{"compound": "orthorhombic indium tungstate", "method": "DD-r2SCANH", "calculated direct band gap [eV]": 8.146}
{"compound": "ordered BaI1.5Br0.5", "space_group": "P-3m1", "method": "GGA-PBEsol", "atomic volume [Å^3/atom]": 37.6}
{"compound": "Zn3Al2S5Se", "space_group": "R3", "method": "DFT-LDA", "remark": "doubtful: it includes the strain energy of another functional's geometry", "ΔEf [eV per atom]": -0.95}
{"compound": "Mg4TaAg5", "space_group": "P4/mmm", "method": "GGA-PBEsol", "density of states within about 0.2 eV of the Fermi energy [states/eV per atom]": 0.423}
{"compound": "C10H8BrNO2S", "space_group": "P-1", "method": "SevenNet-0+D3(BJ) (machine-learned potential)", "remark": "doubtful: it relaxed to a cell whose proportions differ from the given one's by over 8%", "K0 [GPa]": 9}
{"compound": "TaPd3", "space_group": "Pmmn", "method": "MS1", "calculated band gap Eg [eV]": 0.00}
{"compound": "kesterite-type copper zinc silicon sulfide", "system": "on the lattice of Cu2ZnGeS4", "method": "HSE12s", "calculated direct band gap [eV]": 3.153, "mh* (harmonic average over directions) [m0]": 1.326, "G_Hill [GPa]": 35.13, "Hill-averaged Young's modulus [GPa]": 89.39, "single-crystal elastic constant C11 [GPa]": 94.49, "single-crystal elastic constant C12 [GPa]": 46.73, "experimental value": "unstrained Cu2ZnSiS4 (wurtz-stannite, Pmn21): smallest direct gap = 3.32 eV (300 K)"}
{"compound": "Sr2RuZrO6", "space_group": "P4/mmm", "method": "r2SCAN meta-GGA", "magnetic moment per atom [Bohr magnetons per atom]": 0.21}
{"compound": "CuNbO3", "space_group": "P21/c", "system": "-1% biaxial strain in the (001) plane", "method": "evGW@r2SCAN", "calculated direct band gap [eV]": 1.697, "median optical transition energy E_med [eV]": 5.725, "experimental value": "unstrained CuNbO3 (C2/m): smallest direct gap = 2.09 eV (powder, diffuse reflectance)"}
{"compound": "Ge4Sn2Te3Se3", "space_group": "C2/m", "method": "r2SCAN meta-GGA", "atomic volume [Å^3/atom]": 27.1}
{"compound": "WTiMo2S8", "space_group": "Imm2", "method": "r2SCAN+rVV10", "atomic volume [Å^3/atom]": 18.3}
{"compound": "Ga6N4PAs", "space_group": "P3m1", "method": "GGA-PBEsol", "atomic volume [Å^3/atom]": 14.3}